First-principles data

At the DFT-LDA level, S$_4$SnTi (P$\bar{4}$m2) (superlattice, 2/2 stacking) (remark: doubtful: the gap is so narrow that the bands may be inverted) shows a hole effective mass m$_h$* harmonically averaged over directions of 0.460 m0.
According to vdW-DF2, HfTe$_8$Ti$_2$Zr (P2/m) (superlattice, 1/1 stacking) (remark: doubtful: the k-mesh, or the interpolation on it, may be too coarse) has an average DOS within approximately ±0.4 eV of the Fermi level of 0.461 states/eV per atom.
At the PET-MAD-S 1.6 (machine-learned potential) level, TiV$_3$ (P4/nmm) shows a bulk modulus B$_0$ of 113 GPa.
According to HSE06 hybrid DFT, In$_2$Rh (P4/mmm) has a computed band gap of 0.00 eV.
According to DFT (PBEsol), CrFeInY$_2$ (Pmma) (superlattice, 2/2 stacking) has an average DOS within approximately ±0.4 eV of the Fermi level of 1.034 states/eV per atom, a Hill-averaged shear modulus G$_H$ of 32.06 GPa, a VRH Young's modulus of 85.31 GPa, a Poisson's ratio (Hill) of 0.330, a polycrystalline longitudinal elastic wave velocity v$_l$ of 4.414 km s⁻¹ and a polycrystalline transverse sound velocity of 2.221 km s⁻¹.
According to rev-vdW-DF2, SSe$_3$TiZr (Pm) has a reflectivity R(λ = 589 nm) of 38.13 %, a 589 nm refractive index of 2.302, an extinction coefficient k at 589 nm of 1.995, a 193 nm refractive index of 1.369 and an extinction coefficient k at 193 nm of 1.647.
At the DFT-LDA level, AsCaPRb$_2$Sr (Pmm2) (superlattice, 1/1 stacking) (remark: doubtful: it includes the strain energy of another functional's geometry) shows a formation energy per atom of -0.80 eV per atom.
At the HSEsol level, CrP (P6$_3$/mmc) shows a volume of 11.5 Å^3/atom. When CrP (Pnma) is measured, the volume is 12.47 Å³/atom (diffraction).
At the PET-OMat-S (machine-learned potential) level, AlCoNiYZr (Pmm2) (superlattice, 1/1 stacking) shows a formation energy per atom of -0.46 eV per atom.
According to WC, MgMnMo$_2$O$_8$ (P2) (superlattice, 1/1 stacking) has a largest local magnetic moment (spin contribution) of 4.108 μB.
According to HSE06 hybrid DFT, In$_2$SnSrZn (I4mm) (remark: doubtful: it includes the strain energy of another functional's geometry) has a formation energy per atom of -0.35 eV per atom.
According to SevenNet-l3i5 (machine-learned potential), GeO$_3$Sr (Pm$\bar{3}$m) has a volume of 11.5 Å^3/atom. As measured, GeO3Sr (C2/c) has a volume of 15.91 Å³/atom (293 K, diffraction).
At the HSE12+SOC level, PdTa (P4/nmm) shows a computed band gap of 0.00 eV.
At the mBEEF level, AlNiTcTi (F$\bar{4}$3m) (remark: doubtful: the average over energy may be far from the value at the Fermi level itself, and can even change the other way) shows an average DOS within approximately ±0.4 eV of the Fermi level of 0.278 states/eV per atom.
At the r2SCAN meta-GGA level, Co2GaGe (Fm-3m) shows an average DOS within approximately ±0.4 eV of the Fermi level of 0.342 states/eV per atom, a spin polarization ratio near the Fermi energy of 19.75 % and a largest local magnetic moment (spin contribution) of 0.793 μB.
At the vdW-DF-cx level, CsCl-type AlRh shows an average DOS within approximately ±0.4 eV of the Fermi level of 0.352 states/eV per atom.
According to HSE06+BSE, zircon (O$_4$SiZr) has a lowest direct exciton binding energy of 0.908 eV, a lowest bright exciton energy of 5.887 eV and a real part of the complex refractive index at 589 nm with excitonic effects of 2.010. Experimentally, it has a refractive index of 1.95 (zircon, average).
According to r2SCAN meta-GGA, Re$_2$S$_2$SeTe (P$\bar{4}$m2) (superlattice, 2/2 stacking) has a crystallographic density D$_x$ of 8.742 g/cc, an average nearest-neighbor distance ⟨d$_{NN}$⟩ of 2.456 Å, a length of lattice vector a of 7.034 Å, a cell parameter along the c axis of 9.876 Å, a mean nearest-neighbour (NN) distance of tellurium for a coordination number of 3 of 2.798 Å and a mean nearest-neighbour (NN) distance of selenium for a coordination number of 3 of 2.653 Å.
According to HSE06 hybrid DFT, InO$_3$Sb (R3c) (remark: doubtful) has a formation energy per atom of -1.43 eV per atom.
At the HSE06+D3 level, a free-standing 2D crystal of HNbS$_2$ (bilayer, one layer rotated by 180°, S directly above Nb) shows a computed smallest direct gap of 3.027 eV and an interlayer binding energy of the bilayer of 0.310 J/m^2.
At the PET-OMat-S+D3(BJ) (machine-learned potential) level, BaC$_2$ (C2/m) shows a formation energy per atom of 0.04 eV per atom. In experiments on BaC2 (I4/mmm), the formation enthalpy is -17.7 kcal/mol (298 K).
At the DFT-LDA level, HfO$_2$TiY$_6$ (P4/mmm) (superlattice, 1/1 stacking) shows an average DOS within approximately ±0.4 eV of the Fermi level of 1.160 states/eV per atom.
At the HSE06 hybrid DFT level, Ba$_2$OTe (P4/nmm) shows a hole effective mass m$_h$* harmonically averaged over directions of 0.552 m0.
At the DFT-LDA level, Al$_2$GaHf$_2$W (C2/m) (remark: doubtful: it includes the strain energy of another functional's geometry) shows a formation energy per atom of -0.34 eV per atom.